DFT results

α-HgS, (101̄0) biaxial strain, ε = -2.25% by PET-MAD-S 1.6+D3(BJ) (machine-learned potential) (remark: without LO-TO splitting) => highest zone-center phonon frequency 340 cm⁻¹ [observed: unstrained HgS (P3121): highest zone-centre phonon = 342 cm⁻¹ (Raman and infrared spectroscopy)]
VRuSi [P6̄2m] by PET-OMat-S (machine-learned potential) => elastic constant C44 89.48 GPa
Nb3WS4Se4, sheet, +3% uniaxial strain in its plane, at right angles to a shortest lattice vector, other dimensions held by WC => density of states within about 0.2 eV of the Fermi level 0.635 states/eV per atom
YScGaN3 [P3m1] by PET-OMat-S (machine-learned potential) => formation energy -1.19 eV per atom
Ca₂Bi₂Te₅ [P3̄m1] by rVV10 => density 5.768 g/cm³, mean distance to the nearest neighbour 3.130 Å, lattice constant a 4.761 Å, lattice constant c 16.66 Å, mean distance from the Ca site to its 3 nearest neighbours 3.003 Å
AgAlS2 [P3m1] by r²SCAN => mean electron effective mass 0.22 electron masses
SnZnS₂ [P6̄m2], under an applied pressure of 1.5 GPa by GLLB-SC (remark: doubtful) => hole mass (harmonic mean over directions) 0.567 m_e
WMo₃Te₈ [Pmm2], under uniaxial strain of -2% in the [001] direction by rev-vdW-DF2 => lattice constant a 3.551 Å, lattice constant b 14.13 Å, lattice constant c 6.001 Å, density 8.230 g/cm³, mean distance to the nearest neighbour 2.718 Å, shortest distance from Te to its first shell of neighbours 2.717 Å